Simulation summary

According to DFT-r2SCAN, BiSbSTe2 (space group R3m) has a calculated smallest direct gap of 0.355 eV.
According to DFT-PBEsol, ZrHf3O8 (space group P-42m) has a calculated smallest direct gap of 4.447 eV.
At the HSE06+D3(BJ) level, TeO3 (space group R-3c) (+3.38% shear strain between [0001] and [11-20]) shows a calculated smallest direct gap of 2.754 eV.
According to DFT-PBEsol, K2SnO3 (space group Pnma) (+4.5% biaxial strain in the (100) plane) has a calculated smallest direct gap of 2.233 eV.
At the PBE+D3 level, Al3As2Sb (space group P3m1) (-1.5% isotropic strain within the (11-20) plane) shows a calculated smallest direct gap of 0.707 eV.
At the GW (G₀W₀@PBE) level, ZrSSe (space group P3m1) shows a calculated smallest direct gap of 2.077 eV.
At the DFT-PBE level, ZrTiO4 (space group Cmmm) (lattice fixed to that of HfZrO4) shows a calculated smallest direct gap of 2.057 eV. Experiment gives unstrained ZrTiO4 (alloy, Pbcn) a band gap of 3.65 eV (diffuse reflectance at room temperature).
According to DFT-PBEsol, InGaZnO4 (space group R3m) (-0.5% uniaxial strain along [0001]) has a calculated smallest direct gap of 1.166 eV. In the lab, unstrained InGaZnO4 (R-3m) shows a band gap of 3.27 eV (powder, optical gap).